DFT results

mBEEF run on wurtzite magnesium oxide finished: atomic volume = 11.7 Å³ per atom [lab value: MgO (Fm-3m): volume 9.33 Å³/atom (diffraction)]
CHGNet 0.3.0 (machine-learned potential) run on IrN2 (space group P21/c), +1.2% biaxial strain in the (010) plane (remark: doubtful; without LO-TO splitting) finished: highest phonon wavenumber at q = 0 (without LO–TO splitting) = 812 cm-1